C5H4O4 (Cmcm): calculated and measured properties

### Volume
| source | value | notes |
|---|---|---|
| experiment | 10.39 Å³/atom | 150 K, diffraction |
| r2SCAN+rVV10 | 9.79 Å³/atom | calculated |